DFT results

1. Na3PN2O6 (Imm2), (010) surface, 15.7 Å film: r²SCAN valence band maximum below the vacuum level 5.6 eV
2. 2H-SnS2 (P-3m1), sheet, 1 layer: rVV10 valence band maximum below the vacuum level 6.9 eV [experimental value: SnS2 (P-3m1): ionisation energy = 6.44 eV (single crystal, 300 K, slight surface contamination, possible band bending, XPS)]
3. rhombohedral MoSeTe (R3m), two-dimensional structure, thickness 1 layer: LDA (remark: doubtful) valence band maximum below the vacuum level 5.8 eV
4. orthorhombic Si3GeSn2(100) surface (Imm2), 4.1-Å-thick slab passivated with hydrogen: r²SCAN valence band maximum below the vacuum level 4.9 eV
5. gallium(III) phosphide (GaP), (110)-oriented surface, film thickness 9.6 Å: revPBE valence band maximum below the vacuum level 5.2 eV [experimental value: ionisation energy = 6.01 eV ((110) face)]
6. In2TeSe, two-dimensional structure: PBE+D3(BJ) (remark: doubtful) valence band maximum below the vacuum level 5.5 eV
7. GeSi5 (Imm2), (100) surface, 5.8 Å film, hydrogen-capped: GGA-PBE valence band maximum below the vacuum level 4.7 eV
8. beta-AlGaO3(100) surface (C2/m), film thickness 5.9 Å: GGA-PBE valence band maximum below the vacuum level 6.8 eV
9. tetragonal cadmium(II) chloride (CdCl2) (P-4m2), two-dimensional structure, 2L: PBE+D3(BJ) valence band maximum below the vacuum level 7.9 eV
10. monoclinic SnHfO4(001) surface (P21/c), film thickness 5.4 Å: PBE0@PBE valence band maximum below the vacuum level 8.6 eV
11. rhombohedral VInC2(11-20) surface (R3m), film thickness 6.8 Å: HSEsol valence band maximum below the vacuum level 4.4 eV
12. InAl3P4 (P3m1), (11-20) surface, 9.9 Å film: LDA valence band maximum below the vacuum level 5.7 eV
13. zinc blende indium bismuthide(110) surface, film thickness 9.5 Å: LDA valence band maximum below the vacuum level 4.4 eV
14. tetragonal HZO (HfZrO4) (I-4m2), (100)-oriented surface, film thickness 4.0 Å: GGA-PBEsol valence band maximum below the vacuum level 7.4 eV
15. α-stannous oxide, two-dimensional structure, 4L: LDA valence band maximum below the vacuum level 4.3 eV [experimental value: SnO (P4/nmm): ionisation energy = 4.65 eV (film, p-type, measured in air, photoelectron spectroscopy in air)]
16. bismuth trisulfide (Bi2S3), two-dimensional structure: LDA valence band maximum below the vacuum level 6.0 eV
17. monoclinic W2Se3Te (C2/m), two-dimensional structure, 2L: PBE+D3(BJ) valence band maximum below the vacuum level 4.4 eV
18. K3AuGe4 (Pmmn), (100) surface, 16.4 Å film: GGA-PBEsol valence band maximum below the vacuum level 3.1 eV
19. SiSSe (P3m1), sheet, 1 layer: PBE+D3(BJ) (remark: doubtful) valence band maximum below the vacuum level 5.9 eV
20. orthorhombic AlGaCu2O4(001) surface (Pnnm), film thickness 4.4 Å: GGA-PBE valence band maximum below the vacuum level 4.6 eV
21. tetragonal ScYN2(110) surface (P4/mmm), film thickness 21.3 Å: HSE valence band maximum below the vacuum level 3.8 eV
22. monoclinic AlIn3P2As2(010) surface (Cm), film thickness 8.3 Å: GGA-PBEsol valence band maximum below the vacuum level 5.2 eV
23. cubic cobalt antimony sulfide (CoSbS) (P213), (001)-oriented surface, film thickness 5.8 Å: GGA-PBEsol valence band maximum below the vacuum level 4.5 eV
24. monoclinic GeSiN2O(010) surface (Cc), film thickness 5.7 Å: GGA-PBEsol valence band maximum below the vacuum level 6.4 eV